DFT results

Compound, Space group, Case, Method, Remark, Result, experiment
(110)-oriented rock-salt CsI surface, -, slab thickness = 13.9 Å, HSE06@PBE, -, ionization energy 5.8 eV, CsI (Pm-3m): ionisation energy = 6.45 eV (photoelectric threshold)
Cs2GeCl6, Fm-3m, "(111) surface, 5.9 Å film", PW91, -, ionization energy 6.6 eV, -
ordered Hf0.5Zr0.5S3, "Pm, #6", -, PBE0@PBE, -, calculated band gap 2.7 eV, -
orthorhombic MoGe2, -, "Si-for-Ge substitution (Si_Ge) (10-fold site), dopant: Si, 6.25%", LDA, -, density of states within about 0.4 eV of the Fermi level 0.140 states/eV per atom, -
gallium aluminum nitride (Ga2AlN3), "P3m1, #156", "neutral missing Al atom (v_Al) (site 1 of 2), 36-atom supercell, referenced to the pure elements", MACE-MPA-0+D3(BJ) (machine-learned potential), -, formation energy 9.0 eV, -
Y-Co-Ag-Bi compound Y2CoAgBi2, "R3m, #160", -, PBEsol, doubtful: the gap is so narrow that the bands may be crossed or inverted, calculated band gap 0.1 eV, -
lanthanum gold oxide (LaAuO2), "R-3m, #166", -, PBE, -, calculated smallest direct gap 2.734 eV, -
TaWMo2, Fm-3m, -, PBE, -, density of states within about 0.2 eV of the Fermi level 0.454 states/eV per atom; mean Fermi velocity 7.344 10⁵ m/s, -
zirconium oxide (ZrO2), "Pnma, #62", -, r²SCAN, -, volume 21 Å³/atom, ZrO2 (P21/c): volume = 11.70 Å³/atom (diffraction)
ordered Zr0.75Ti1.25N, "Amm2, #38", -, LDA, doubtful: it includes the strain energy of another functional's geometry, formation energy -1.5 eV/atom, -
(110)-oriented chalcopyrite CuInSe2 surface, "I-42d, #122", slab thickness = 10.2 Å, r2SCAN+D3(BJ), -, surface energy 0.6 J/m2, -
PtCuAl4, I422, -, revPBE, doubtful: it includes the strain energy of another functional's geometry, formation energy -0.4 eV/atom, -
titanium ruthenium silicide (TiRuSi), -, "film, in (001) orientation,, slab thickness of about 7 Å, indexed in the ordered cell, Si atoms nearest the surface replaced with Al", PBE, -, density of states within about 0.2 eV of the Fermi level 0.825 states/eV per atom, -
(110)-oriented B3 AlP surface, -, slab thickness = 7.8 Å, PET-OMat-S (machine-learned potential), -, surface energy 0.9 J/m2, -
(11-20)-oriented WSiC2 surface, "R3m, #160", slab thickness = 4.6 Å, PBEsol, -, density of states within about 0.2 eV of the Fermi level 0.436 states/eV per atom, -
ordered InSb0.75As0.25, "P-43m, #215", "neutral As on the In site (As_In), 32-atom supercell", r²SCAN, -, largest spin moment on one atom 0.000 μB, -
α-PbF2, Pnma, "(010) surface, 7.7 Å film", PBEsol, -, electron affinity 2.3 eV, -
PbSnSeTe, R3m, "(11-20) surface, 8.9 Å film", PBE0@PBE, -, ionization energy 5.3 eV, -
diamond (C), -, "neutral monovacancy (v_C), 54-atom supercell", GFN1-xTB (tight binding), -, calculated widest gap near the Fermi level 4.929 eV; calculated gap between filled and empty levels 0.000 eV, "undoped C (diamond, Fd-3m): band gap = 5.5 eV"
(11-20)-oriented Al2GaP2As surface, "P3m1, #156", slab thickness = 5.9 Å, PBEsol, -, calculated band gap 0.3 eV, -
(11-20)-oriented In2BAs3 surface, "P3m1, #156", slab thickness = 8.0 Å, PBEsol+D3, doubtful: it includes the strain energy of another functional's geometry, surface energy 0.4 J/m2, -
ordered HfSSe0.5Te0.5, "P3m1, #156", "neutral interstitial Te (Te_i), 24-atom supercell, referenced to the pure elements", rVV10, -, formation energy 2.9 eV, -
ordered LiGa0.5Al0.5O2, "C2/m, #12", -, LDA, doubtful, hole mass (harmonic mean over directions) 1.167 m_e, -
calcite-type GaBO3, -, "neutral B on the Ga site (B_Ga), 40-atom supercell", HSE06@PBE, -, calculated widest gap near the Fermi level 5.636 eV; calculated gap between filled and empty levels 5.636 eV, -
(11-20)-oriented YNaOS surface, "P3m1, #156", slab thickness = 4.2 Å, PBEsol, -, mean distance to the nearest neighbour 2.160 Å; distance between the film's outermost nuclei 2.243 Å; shortest distance between two atoms 1.906 Å, -
Ga2SSe, -, sheet, LDA, doubtful, electron affinity 4.5 eV, -
cesium copper oxide (Cs3CuO), "P6_3/mmc, #194", "N-for-O substitution (N_O), sublattice concentration 1/6", WC, -, calculated widest gap near the Fermi level 0.545 eV; calculated gap between filled and empty levels 0.545 eV, -
platinum telluride (PtTe), "R-3m, #166", -, PET-MAD-S 1.6 (machine-learned potential), -, formation energy -0.4 eV/atom, -
ZrTiS2, P4mm, "(110) surface, 4.9 Å film", PBEsol, -, density of states within about 0.2 eV of the Fermi level 0.670 states/eV per atom, -
NbSiC2, R3m, "(11-20) surface, 4.8 Å film", PBEsol, -, calculated band gap 0.0 eV, -
α-GeS, -, "ultrathin sheet, 1L nanosheet", r²SCAN, -, ionization energy 5.3 eV, "GeS (orthorhombic layered, Pnma): ionisation energy = 5.74 eV (XPS)"
ordered In0.5Al0.5P0.5Sb0.5, "R3m, #160", "neutral missing Sb atom (v_Sb), 28-atom supercell, referenced to the pure elements", PET-MAD-S 1.6 (machine-learned potential), -, formation energy -0.1 eV, -